arsenic (No. 166) | rev-vdW-DF2 | volume per atom: 23 Å³ per atom; vs observed: As (Cmce): volume = 22.43 Å³/atom (diffraction)
Ni3Pd2Al (No. 12), same cell size and shape as Ni3Cu2Al | hybrid DFT (HSE06) | DOS within ~0.2 eV of E_F: 0.453 states/eV per atom
Li4UO5 (No. 87), +2.25% equibiaxial strain in (001), other strain components zero | MACE-MPA-0 (machine-learned potential) | minimum optical phonon frequency ω_min at the Γ point (imaginary modes negative): 93.15 cm^-1
NbRu4Mo (No. 12) | DFT (PBEsol) | Θ_D (elastic): 362.8 K
In3Ga3NP4As (No. 1), biaxial ε_∥ = +0.75%, (010) plane | hybrid DFT (HSE06) | calculated minimum direct energy gap: 0.961 eV | E_strain: 1.193 meV/atom | mean in-plane normal stress in the tension-positive convention: 1.183 GPa
Er2SbSe (R-3m) | hybrid DFT (HSE06) | magnetic moment: 1.5 μB per atom
CdZr3C2 (P63/mmc) | DFT (PBEsol) | volume per atom: 16 Å³ per atom
Ca2ZrTaO6 (No. 225) | hybrid DFT (HSE06) | formation energy: -3.0 eV atom⁻¹
Gd3Ni2Au (No. 62) | PBE+U | calculated E_CBM − E_VBM over the mesh k-points only (may exceed the true E_g, taken as 0 if below 0.1 eV): 0.00 eV
Hf2Co2Pt (P4/mbm) | PET-OMat-S (machine-learned potential) | compression modulus: 178 GPa
Ni3PtCu3 (No. 160) | DFT (r2SCAN) | magnetic moment: 0.2 μB per atom
Hf6Zn4CdSi (No. 65) | PET-MAD-S 1.6 (machine-learned potential) (remark: without LO-TO splitting) | highest Γ-point phonon frequency: 325 cm^-1
YAg2Al2 (No. 139) | DFT-LDA | DOS within ~0.2 eV of E_F: 0.524 states/eV per atom
CuBiTe2 (No. 122) | AK13 | orientationally averaged effective hole mass (harmonic average): 0.517 m_0
ZnTiO3 (R32) | hybrid DFT (HSE06) | calculated band gap: 3.9 eV; vs observed: ZnTiO3 (R-3): band gap = 3.06 eV
C2Cl4N3P (No. 63), -3% [001] uniaxial strain | r2SCAN+rVV10 | volume per atom: 18 Å³ per atom
C10H16N2O8Pd (No. 1) | rVV10 | maximum distance from C to its first-shell neighbors: 1.504 Å
FeZn2Al6 (No. 189), biaxial ε_∥ = +1%, (0001) plane | DFT (PBEsol) | DOS within ~0.2 eV of E_F: 0.427 states/eV per atom | E_strain: 1.801 meV/atom | mean in-plane normal stress in the tension-positive convention: 2.064 GPa
Sr2AuSbO6 (No. 12) | DFT (PBEsol) | formation energy: -1.9 eV atom⁻¹
MgMoN2 (P63mc) | SCAN | CBM effective mass: 0.56 m_0
CaSnTeO6 (No. 149), +3% [1-100] uniaxial strain | MACE-MPA-0 (machine-learned potential) | volume per atom: 14 Å³ per atom
Mg2HgZnS4 (No. 8), same cell size and shape as Cd2HgZnS4 | DFT (PBEsol) | calculated minimum direct energy gap: 1.164 eV
Pt7Al (Fm-3m), +3% uniaxial strain along [111], other dimensions held | DFT (r2SCAN) | E_strain: 13.92 meV/atom | uniaxial stress σ (positive in tension): 9.508 GPa
MgMnF6 (Fm-3m), spins 90° spiral | HSE12 | calculated band gap: 5.8 eV